{"compound": "trigonal Fe3PtNi2", "space_group": "P3m1, No. 156", "method": "PBEsol+SOC", "calculated VBM–CBM gap [eV]": 0.00}
{"compound": "rhombohedral Ta2V3Nb", "space_group": "R-3m, No. 166", "method": "HSE12s", "calculated VBM–CBM gap [eV]": 0.00}
{"compound": "cubic Ge3P4", "space_group": "P-43m, No. 215", "system": "on the lattice of Si3P4", "method": "HSEsol", "calculated VBM–CBM gap [eV]": 0.38}
{"compound": "beta-cristobalite SiO2", "space_group": "I-42d, No. 122", "system": "+3% shear strain between [110] and [001]", "method": "HSE06", "calculated VBM–CBM gap [eV]": 7.54, "expt.": "unstrained SiO2 (amorphous, fused silica): band gap 9.0 eV (298 K)"}
{"compound": "monoclinic Mg2La2Ag2Si3Ge", "space_group": "C2, No. 5", "method": "HISS", "calculated VBM–CBM gap [eV]": 0.00}
{"compound": "Cd3Ga3Sb3SeS2", "space_group": "Cm", "method": "mBEEF", "calculated VBM–CBM gap [eV]": 0.59}
{"compound": "vacancy-ordered double perovskite Cs2ZrBr6", "method": "r²SCANh", "calculated VBM–CBM gap [eV]": 3.86, "expt.": "Cs2ZrBr6 (Fm-3m): optical gap 3.76 eV (nanostructure, UV-visible absorption onset)"}
{"compound": "orthorhombic YRu2P2", "space_group": "Fmmm, No. 69", "method": "HSE06", "calculated VBM–CBM gap [eV]": 0.00}